Simulation summary

PET-OMAD-S (machine-learned potential) gives scheelite WCaO₄ a mean atomic volume of 12.8 Å3/atom. Experimentally, it has a volume of 13.02 Å³/atom (298 K, diffraction).

r²SCAN-L predicts that trigonal MoHf₂SiC₄ (space group P3m1, no. 156) (+1.5% uniaxial strain along [1-100]) has a mean atomic volume of 13.8 Å3/atom.

DFT-r2SCAN gives cubic CrGe₄ (space group Im3̄m, no. 229) a mean atomic volume of 18.4 Å3/atom.

PET-OMat-S (machine-learned potential) predicts that PdCu2 (space group C2/m) has a mean atomic volume of 13.1 Å3/atom.

DFT-PBEsol gives orthorhombic Ag₂AcBSe₄ (space group I222, no. 23) a mean atomic volume of 22.1 Å3/atom.

MACE-MPA-0 (machine-learned potential) predicts that Mg3Cd3S4Te2 (space group P3m1) has a mean atomic volume of 28.4 Å3/atom.

PET-OMat-S+D3(BJ) (machine-learned potential) predicts that rhombohedral MgGeN₂ (space group R3̄m, no. 166) (-2% biaxial strain in the (10-10) plane) has a mean atomic volume of 9.1 Å3/atom.

DFT-HSE06 predicts that Ca6SnO8 (space group Fm-3m) (at 1.5 GPa) has a mean atomic volume of 14.3 Å3/atom.

r²SCAN+D3(BJ)-ATM gives RhPdZnGe (space group P4mm) a mean atomic volume of 14.0 Å3/atom.

DFT-HSE06 predicts that tetragonal Pd₂SrSiP (space group I4mm, no. 107) has a mean atomic volume of 17.9 Å3/atom.

HSE12s predicts that cubic GaPtPdTi (space group F4̄3m, no. 216) has a mean atomic volume of 15.0 Å3/atom.

DFT (LDA) predicts that hexagonal Pt₄HfYGe₂ (space group P6̄m2, no. 187) has a mean atomic volume of 17.2 Å3/atom.

mBEEF predicts that hexagonal Al₃PtZr₃Ge₂ (space group P6̄2m, no. 189) has a mean atomic volume of 17.3 Å3/atom.

rigid-ion Morse (force field) predicts that tetragonal Sn₃GeO₈ (space group P4̄m2, no. 115) (+1% biaxial strain in the (110) plane) has a mean atomic volume of 12.6 Å3/atom.

r²SCAN+D3(BJ) predicts that monoclinic Ga₂IBr (space group C2/m, no. 12) has a mean atomic volume of 34.5 Å3/atom.

DFT-PBEsol gives monoclinic Nb₂Sc₅O₁₂ (space group C2/m, no. 12) (-0.5% biaxial strain in the (100) plane) a mean atomic volume of 11.3 Å3/atom.